First-principles data

## hexagonal KFe₂Ge₃O₁₁H₃ (P6₃/m, #176)
r2SCAN+U results
net magnetic moment: 0.00 μB/atom

## rhombohedral Ga₂ZnSrS₅ (R3̄c, #167)
r2SCAN meta-GGA results
net magnetic moment: 0.00 μB/atom

## monoclinic AgSr₂F₇ (C2/c, #15)
r2SCAN meta-GGA results
net magnetic moment: 0.00 μB/atom

## rhombohedral strontium zirconium oxide (R3̄c, #167)
r2SCAN meta-GGA results
net magnetic moment: 0.00 μB/atom

## tetragonal MoTiCrO₆ (P4̄2₁m, #113)
r2SCAN+U results
net magnetic moment: 0.00 μB/atom

## orthorhombic FeMnB₂ (Pmmn, #59)
DFT (PBEsol) results
remark: the magnetic order is undecided
net magnetic moment: 0.68 μB/atom
measured: FeMnB2 (alloy, Pnma): saturation moment per atom 0.6816 μB (magnetometry)

## monoclinic V₂RuO₅ (C2/c, #15)
r2SCAN+U results
remark: the magnetic order is undecided
net magnetic moment: 0.25 μB/atom

## tetragonal InSc₂N₃ (I4mm, #107)
r2SCAN meta-GGA results
net magnetic moment: 0.00 μB/atom

## orthorhombic cobalt ditelluride (Pnnm, #58)
r2SCAN+rVV10 results
net magnetic moment: 0.33 μB/atom

## monoclinic B₂CO (Pm, #6)
r2SCAN meta-GGA results
net magnetic moment: 0.00 μB/atom

## orthorhombic Ni₆Y₃N (Immm, #71)
r2SCAN meta-GGA results
remark: the magnetic order is undecided
net magnetic moment: 0.09 μB/atom

## TaCo3CuAs4 (Pm)
r2SCAN+rVV10 results
remark: the magnetic order is undecided
net magnetic moment: 0.10 μB/atom

## rhombohedral PtBa₂SiO₆ (R3̄m, #166)
r2SCAN meta-GGA results
net magnetic moment: 0.00 μB/atom

## monoclinic V₃LaSb₄ (Cm, #8)
r2SCAN meta-GGA results
net magnetic moment: 0.00 μB/atom

## Mn2Ti6N9 (P-31m)
r2SCAN meta-GGA results
net magnetic moment: 0.53 μB/atom

## CoRhBi2 (P-3m1)
OFR2 results
net magnetic moment: 0.00 μB/atom